First-principles data

Formula & Symmetry & Case & Method & Result & measured \\
\hline
SbAl$_3$As$_4$ & P-43m, #215 & - & PET-MAD-S 1.6 (machine-learned potential) & volume 25 Å³/atom & - \\
rock-salt LaTe & Fm-3m & - & PET-OMAD-S (machine-learned potential) & volume 33 Å³/atom & volume 33.32 Å³/atom (diffraction) \\
LiF & Fm-3m & +3% uniaxial strain along [001], other dimensions held & GW (G0W0 from PBEsol) & calculated band gap 13.2 eV & unstrained LiF (Fm-3m): band gap 14.2 eV \\
GeO$_2$ (germanium dioxide) & I4$_1$/amd, #141 & - & PET-OMAD-S (machine-learned potential) & bulk modulus 176 GPa & GeO2 (rutile type, P42/mnm): bulk modulus 250 GPa \\
zinc-blende CdSe & F-43m & - & PBE+D3 & volume 29 Å³/atom & CdSe (P63mc): volume 28.05 Å³/atom (diffraction) \\
ZnO (zinc oxide) & - & -2.4% biaxial strain in the (0001) plane & GGA-PBEsol & lowest optical phonon at the zone centre (negative if imaginary) 80.76 cm⁻¹; mean lattice thermal conductivity at 300 K 44.71 W/(m K); lattice thermal conductivity across the c axis at 300 K 40.64 W/(m K); lattice thermal conductivity along the c axis at 300 K 52.83 W/(m K); mean lattice thermal conductivity at 300 K with a single isotope of each element 50.07 W/(m K) & unstrained ZnO (P63mc): thermal conductivity 54 W/(m K) (single crystal, along c, 300 K); unstrained ZnO (wurtzite, P63mc): thermal conductivity 60 W/(m K) (300 K), thermal conductivity 60 W/(m K) (in the basal plane) \\
K$_4$Cl$_3$F & Pm-3m, #221 & - & GGA-PBEsol & density 2.091 g/cm³; mean distance to the nearest neighbour 3.035 Å; lattice constant a 6.071 Å; mean distance from Cl to its 6 nearest neighbours 3.035 Å; mean distance from F to its 6 nearest neighbours 3.035 Å & - \\
rock-salt ZrC & Fm-3m & - & GGA-PBEsol & density of states within about 0.2 eV of the Fermi level 0.154 states/eV per atom; mean Fermi velocity 5.585 10⁵ m/s; Drude plasma energy (mean over directions) 3.211 eV; resistivity times mean free path, ρλ (mean over directions) 30.50 10⁻¹⁶ Ω m² & - \\